Computed values

compound & space group & method & volume per atom [Å^3/atom] & observed \\
\hline
Li4BN2(N3) & P4/mmm & r2SCAN & 12.3 & - \\
Li3Tl2 & I4/mmm & r2SCAN & 19.6 & - \\
ordered K0.5Na0.5H & #166 & r2SCAN & 18.0 & - \\
Li3Al2Nb3O12 & #148 & r2SCAN & 10.4 & - \\
scandium dichloride (ScCl2) & #164 & PBEsol & 23.1 & - \\
ScTaOs2 & #225 & PBEsol & 15.8 & - \\
Zr5Ir3N & P63/mcm & r2SCAN & 17.1 & - \\
AgO2 & #66 & r2SCAN & 13.1 & - \\
Y2CoRuGa & #44 & PBEsol & 18.5 & - \\
K2Tl2SiTe4 & #15 & r2SCAN & 40.3 & - \\
(NH4)2Te & #225 & r2SCAN+D4 & 13.2 & - \\
K2AgNbO4 & #38 & r2SCAN & 16.9 & - \\
Ca8Si19O40F12 & #1 & r2SCAN & 13.6 & - \\
YAs2O4I & #38 & r2SCAN+rVV10 & 17.1 & - \\
half-Heusler LiAuSb & - & r2SCAN & 21.1 & - \\
Ba2BiScO6 & Fm-3m & HSE06 & 14.6 & - \\
cubic strontium molybdate(IV) & #221 & r2SCAN & 12.7 & - \\
Ti2TaAu & #123 & r2SCAN & 17.1 & - \\
Sc3ReC4 & Immm & r2SCAN+rVV10 & 11.6 & - \\
Na10Ba2O7 & #164 & r2SCAN+rVV10 & 15.2 & - \\
BaMg2NiH8 & R-3m & r2SCAN+rVV10 & 10.1 & - \\
vanadium(V) oxide (V2O5) & #115 & r2SCAN & 12.6 & V2O5 (Pmmn): volume 12.91 Å³/atom (diffraction) \\
LiCdPS4 & #82 & r2SCAN & 23.6 & - \\
Li2Rh2PdZn & #187 & r2SCAN & 13.5 & - \\